[HSE06] iron oxide Fe9O10 [P-1]: heat of formation = -1.57 eV/atom
[r2SCAN] B2 AuCd [Pm-3m]: heat of formation = -0.21 eV/atom; vs observed: formation enthalpy -37.8 kJ/mol
[HSE06+D3] calcium lead oxide CaPb2O3 [Pnma]: heat of formation = -1.71 eV/atom
[r²SCAN+rVV10] tin molybdenum oxide Sn2MoO5 [P2_1/c]: heat of formation = -1.79 eV/atom
[r²SCAN+rVV10] sodium magnesium tin telluride Na2MgSnTe4 [I-42m]: heat of formation = -0.76 eV/atom
[r2SCAN] intermetallic Pd5Ag4 [I4/mmm]: heat of formation = -0.06 eV/atom
[r²SCAN+rVV10] orthorhombic perovskite NaMgH3: heat of formation = -0.31 eV/atom; vs observed: formation enthalpy -145 kJ/mol (from hydrogen's equilibrium pressures)
[r2SCAN] cubic antiperovskite Ba3SnO: heat of formation = -1.62 eV/atom
[r²SCAN+U] nickel hafnium bromide NiHfBr6 [R3]: heat of formation = -1.25 eV/atom
[r2SCAN] tantalum selenide Ta3Se4 [P6_3/m]: heat of formation = -0.84 eV/atom
[PBEsol] NbVInC [P-3m1]: heat of formation = -0.45 eV/atom
[HSE06+D3] ScSbSe3 [Pnma]: heat of formation = -1.13 eV/atom
[r2SCAN] BaPd2Al5 [P4mm]: heat of formation = -0.54 eV/atom
[r2SCAN] MgSi2O5 [Pbam]: heat of formation = -2.90 eV/atom
[HSE06+D3] Ag3AsS4 [Pmn2_1]: heat of formation = -0.13 eV/atom
[r2SCAN] ruthenium oxide Ru2O5 [C2/c]: heat of formation = -1.03 eV/atom